First-principles data

Crystal & Space group & Functional & Result & expt. \\
\hline
Li5Nb5W3O24 & R3 & r²SCAN & maximum electromechanical coupling coefficient k_t² 42.9 %; d33,max 82.1 pC/N; maximum longitudinal piezoelectric constant e33 6.20 C m⁻²; largest transverse piezoelectric stress coefficient e31,f of a film clamped in plane 7.03 C m⁻²; piezoelectric voltage coefficient g33 along the direction of its maximum 87.0 mV m/N; maximum energy harvesting figure of merit e31,f²/ε 77.1 GPa & - \\
Li3Ga4 intermetallic & R3m & PBEsol & ω_log 17.5 meV; London penetration depth λL in the clean limit 41 nm; clean-limit coherence length 4040 nm; λ⟨ω²⟩ 199 meV² & - \\
CdPt3O6 & Cmmm & a calculation of effective masses (r2SCAN on HSE06's structure, without spin-orbit coupling) & average hole effective mass 0.84 m₀; electron DOS mass 4.38 m₀; lightest principal electron mass 1.90 m₀; largest principal value of the conduction-band effective mass tensor 3.94 m₀; energy separation to the next conduction band at the CBM 0.59 eV; density of states effective mass of holes mdh 6.51 m₀ & - \\
HgIn2SiTe4 & I-42m & HSE06 & calculated minimum direct band gap 0.18 eV & - \\
ScNbN2 & P63/mmc & r²SCAN & E_form -1.87 eV per atom & - \\
CsMoO3F & Cm & HSE06 & calculated energy band gap 3.71 eV & - \\
strontium thorium sulfide (Sr2ThS3) & C2/m & r2SCAN, from the optical spectrum & Drude plasma frequency 3.41 eV & - \\
Tm2AgIn intermetallic & P4/mmm & PBEsol & PBEsol orientation-averaged coefficient of linear thermal expansion α at 300 K in the full quasiharmonic approximation 14.2 ppm/°C & - \\
Ba3Nb6Si4O26 & P-62m & r²SCAN & total magnetic moment per atom 0.00 μ_B/atom & - \\
NOClF4 & Cm & r2SCAN+D4 & electric field gradient Vzz at the Cl site -75.75 10²¹ V/m²; EFG asymmetry parameter η at Cl 0.02; chlorine-35 nuclear quadrupole resonance (NQR) frequency 74.82 MHz; ³⁵Cl NQCC 149.64 MHz & - \\
BaBiO2Cl & Cmcm & DD-r2SCANH with spin-orbit coupling & calculated energy band gap 5.11 eV & band gap = 3.71 eV (powder, UV-vis diffuse reflectance) \\
Sr3Ru(CN)4 & P1 & r2SCAN+rVV10 & V/N 17.4 Å³/atom & - \\